Computed values

SevenNet-l3i5 (machine-learned potential) run on kesterite Ag2ZnSiS4, under biaxial strain of -3% in the (001) plane finished: volume = 21 Å³/atom
MACE-MPA-0 (machine-learned potential) run on Pb2 Se1 Sn2 Te3 (space group Cmmm), P = 3 GPa finished: volume = 31 Å³/atom
HISS run on B4 Mg1 Mn2 W1 (space group Pmmm) finished: volume = 9 Å³/atom
Stillinger-Weber (force field) run on S1 Zn1 (space group P63mc), +2.4% uniaxial strain parallel to [11-20] finished: volume = 20 Å³/atom; vs measured: unstrained S1 Zn1 (8-layer polytype, P63mc): volume 19.71 Å³/atom (diffraction)